Calculated properties

Compound & Symmetry & Functional & Formation energy [eV per atom] & experimental value \\
\hline
Tl$_2$InCrI$_6$ & R$\bar{3}$, no. 148 & r²SCAN & -0.63 & - \\
SnNbS$_4$ & P$\bar{3}$m1, no. 164 & r²SCAN & -0.80 & - \\
SrPd$_2$H$_3$ & I4/mmm, no. 139 & r²SCAN & -0.46 & - \\
KNa$_5$H$_5$F & C2/m, no. 12 & r2SCAN+rVV10 & -0.71 & - \\
KLiTe & F$\bar{4}$3m, no. 216 & r2SCAN+rVV10 & -1.08 & - \\
Si$_3$H$_2$S & P2$_1$/m, no. 11 & HSE06+D3 & -0.10 & - \\
Li2WO4 & P-1 & GGA-PBEsol & -2.25 & Li2WO4 (hexagonal, R-3): formation enthalpy = -1603.7 kJ/mol (298 K) \\
HgCl$_2$ & Pnma, no. 62 & r²SCAN & -0.80 & formation enthalpy = -55 kcal/mol (HgCl2 type, 298 K) \\
ZrNbTlC & P$\bar{3}$m1, no. 164 & r²SCAN & -0.56 & - \\
Ti$_3$Rh$_5$ & Pbam, no. 55 & r²SCAN & -0.84 & - \\
TlAgS & Pnma, no. 62 & HSE & -0.26 & formation enthalpy = -72.91 kJ/mol (298 K, EMF) \\
RbCaI3 & Pnma & r²SCAN & -1.83 & - \\
LaB$_6$ & Pm$\bar{3}$m, no. 221 & r²SCAN & -0.63 & formation enthalpy = -400.4 kJ/mol (298 K, solution calorimetry in Pt) \\
CsNbMoO$_6$ & Cc, no. 9 & r²SCAN & -2.53 & - \\
D022 NbPd$_3$ & - & r2SCAN+rVV10 & -0.45 & - \\
InCl & Fm$\bar{3}$m, no. 225 & optB86b-vdW & -0.93 & InCl (cubic, P213): formation enthalpy = -186 kJ/mol \\
chalcopyrite LiGaTe$_2$ & - & PBE0 & -0.77 & - \\
PtZnSn & F-43m & DFT-LDA & -0.45 & - \\
C3N4 & P-6m2 & r2SCAN+rVV10 & 0.33 & - \\
Au3TaTe4 & I-42m & r2SCAN+rVV10 & 0.04 & - \\
SbS$_3$F$_5$ & P1, no. 1 & r2SCAN+D4 & -1.57 & - \\
CsZn4As3 & P4/mmm & r²SCAN & -0.40 & - \\
B20 RhGe & P213 & r²SCAN & -0.49 & RhGe (Pnma): formation enthalpy = -110 kJ/mol, or -0.59 eV per atom (by direct synthesis calorimetry) \\
AuCu3-type ScIn$_3$ & Pm$\bar{3}$m, no. 221 & r2SCAN+rVV10 & -0.41 & - \\
Ti2NbN3 & P63/mmc & r²SCAN & -1.74 & - \\
Ag$_2$HgI$_4$ & I$\bar{4}$2m, no. 121 & r²SCAN & -0.34 & - \\
Y3RhP & Cmcm & r²SCAN & -1.00 & - \\
Li$_2$ZnUO$_4$ & Cm, no. 8 & r2SCAN+U & -2.47 & - \\
RaHfS$_3$ & P6$_3$/mmc, no. 194 & r2SCAN+rVV10 & -2.10 & - \\
η-Mn$_3$N$_2$ & - & r²SCAN & -0.58 & formation enthalpy = -0.39722 eV/atom (η, 298 K) \\
Ac$_2$PdSb$_2$Te$_2$ & P4mm, no. 99 & r2SCAN+rVV10 & -1.32 & - \\
HfSnO$_4$ & Pnc2, no. 30 & HSE & -2.63 & - \\